Simulation summary

r2SCAN+SOC predicts that HfTa2NbC4 (C2/m, No. 12) has a density of states within about 0.4 eV of the Fermi level of 0.291 states/eV per atom.

PET-OMAD-S (machine-learned potential) predicts that the (100) surface of SnSb (Pmna) (6.0 Å film) has a surface energy of 0.28 J/m2.

DFT-PBE gives the (100) face of NaMnP (P4/nmm, No. 129) (film thickness 5.6 Å) a net moment of 0.77 μB/atom.

DFT-PBE gives the (11-20) surface of NiCoO2 (R-3m) (7.0 Å film) a work function of 4.34 eV.

DFT (LDA) gives the (10-10) face of wurtzite BP (film thickness 8.3 Å) an electron affinity of 4.69 eV.

PBE+D3(BJ) gives a neutral vacant S site (Vac_{S}) (site 2 of 3) in WMoS3Se (P3m1, No. 156) (supercell of 24 atoms) a mean outward shift of the defect site's first shell of neighbours of -0.029 Å and a largest shift of a host atom of 0.036 Å.

DFT-HSE06 predicts that neutral antisite Sb on the Ga sublattice (Sb_{Ga}) (site 1 of 3) in Ga3Al2Sb5 (Cm, No. 8) (supercell of 30 atoms) has a largest spin moment on one atom of 0.000 μB.

PET-OMAD-S (machine-learned potential) predicts that neutral antisite Sn on the Se sublattice (Sn_{Se}) (next to 4 Pb and 2 Sn) in SnPb3Se4 (Pm-3m, No. 221) (supercell size: 32 atoms, reference: pure elements) has a defect formation energy of 1.84 eV.

DFT-PBEsol gives P substituting for O (site 2 of 4) in HfZrTi2O8 (Cmm2) (3.12% P) a lattice constant a of 6.610 Å, a lattice constant b of 6.941 Å, a lattice constant c of 6.200 Å, a mean distance from the doped site to its 3 nearest neighbours of 2.456 Å and a change in volume per atom of 3.546 %.

BLYP predicts that RhNiAs (P4/nmm) has a density of states within about 0.4 eV of the Fermi level of 0.260 states/eV per atom.

DFT-PBEsol predicts that Rh2Sn (Pnma, No. 62) has a lattice constant a of 5.528 Å, a lattice constant b of 4.212 Å, a lattice constant c of 8.036 Å, a density of 11.52 g/cm³, a mean distance to the nearest neighbour of 2.651 Å and a shortest distance between two atoms of 2.640 Å. As measured, it has a = 5.52, b = 4.221, c = 8.209 Å (diffraction, on the paper's own axes).

PET-OMat-S (machine-learned potential) gives a Mg atom occupying a Bi lattice site (Mg_{Bi}) in BiTaSe4 (P-6m2, No. 187) (-1.5% (0001) epitaxial strain, dopant fraction 1/4) (remark: doubtful: it includes the strain energy of another functional's geometry) a substitution energy of -1.93 eV.

PET-OMAD-S (machine-learned potential) predicts that the (10-10) surface of ScInF6 (R-3) (4.9 Å film) (remark: doubtful: the cells may differ in a second way, such as a distortion that only some of them made, so their differences needn't come from the stated change) has a surface energy of 0.47 J/m2.

DFT-PBE gives the (001) face of CrB-type NiB (film thickness 10.4 Å) a density of states within about 0.2 eV of the Fermi level of 0.317 states/eV per atom.

HSE06@PBE gives the (111) face of cubic SrF2 (film thickness 13.2 Å) an ionization energy of 9.50 eV. When SrF2 (Fm-3m) is measured, the ionisation energy is 10.96 eV (printed as work function, Fermi energy plus half the gap).

r2SCAN+rVV10 gives Pt4O4SeS3 (P3m1, No. 156) an energy of formation of -0.47 eV/atom.

DFT-PBEsol predicts that a neutral vacant P site (Vac_{P}) (3-fold site) in MoNiP (P-62m, No. 189) (supercell of 27 atoms) has a density of states within about 0.4 eV of the Fermi level of 0.643 states/eV per atom.

PBE+D3(BJ) gives the (010) surface of Al2GeSiO7 (Cm) (3.9 Å film) an electron affinity of 4.51 eV.

SevenNet-0 (machine-learned potential) gives CoCuSi2 (Pmn2_1, No. 31) (remark: doubtful: it relaxed to a cell whose proportions differ from the given one's by over 8%) a volume of 12.6 Å³/atom.

PBE+D3(BJ) gives the (001) face of AuCu2Sn (Cmcm, No. 63) (film thickness 4.4 Å) a density of states within about 0.2 eV of the Fermi level of 0.488 states/eV per atom.

DFT-PBE gives a neutral Zn vacancy in LaZnPO (P4/nmm) (under -2.4% of biaxial strain in the (001) plane (on the ordered crystal's own axes), 32-atom cell) a mean outward shift of the defect site's first shell of neighbours of -0.092 Å and a largest shift of a host atom of 0.187 Å.

DFT-PBE gives a neutral vacant Cu site (Vac_{Cu}) in ScCuS2 (P3m1, No. 156) (supercell size: 36 atoms, reference: pure elements) a defect formation energy of 0.45 eV.

DFT-PBEsol gives the (001) face of cubic SnO2 (Pa-3, No. 205) (film thickness 10.2 Å) an electron affinity of 6.72 eV. In the lab, SnO2 (P42/mnm) shows an electron affinity of 4.9 eV.

DFT-r2SCAN gives CuGaSiO4 (Cc, No. 9) a lattice constant a of 6.019 Å, a lattice constant b of 10.40 Å and a lattice constant c of 5.676 Å.

DFT-r2SCAN gives the (001) surface of B19 TiPt (Pmma) (14.5 Å film) a density of states within about 0.2 eV of the Fermi level of 0.871 states/eV per atom.

HSE06@PBE predicts that MgZnO2 (R-3m, No. 166) has a calculated band gap of 4.47 eV. In experiments on Mg0.5Zn0.5O (alloy), the band gap is 4.5 eV (film).

DFT-PBEsol predicts that Al4AsP3 (P-43m, No. 215) (remark: doubtful) has a mean electronic relative permittivity of 8.628 and a long-wavelength refractive index (mean over directions) of 2.937.

DFT-r2SCAN gives the (111) face of L12 MgAg3 (film thickness 7.1 Å) a surface energy of 0.93 J/m2.

mBJ gives a neutral Li self-interstitial (Li_{i}) in LiSnCl3 (R3c, No. 161) (supercell of 30 atoms) (remark: doubtful) a net spin moment of the cell of 1 μB and a largest spin moment on one atom of 0.419 μB.

optB86b-vdW predicts that a neutral Ga-on-Te antisite in Zr2GaBiTe2 (P-4m2) (24-atom cell, from the pure elements) (remark: doubtful: it includes the strain energy of another functional's geometry) has a defect formation energy of 1.40 eV.

PBE+D3(BJ) predicts that the (010) face of mohite (Cu2SnS3) (film thickness 11.4 Å) has an ionization energy of 4.95 eV. Measurements on Cu2SnS3 (Cc) find an ionisation energy of 5.18 eV (powder, photoemission yield spectroscopy).

DFT-r2SCAN predicts that the (010) face of Ag4GeCS6 (Cm, No. 8) (film thickness 17.7 Å) has an electron affinity of 4.74 eV.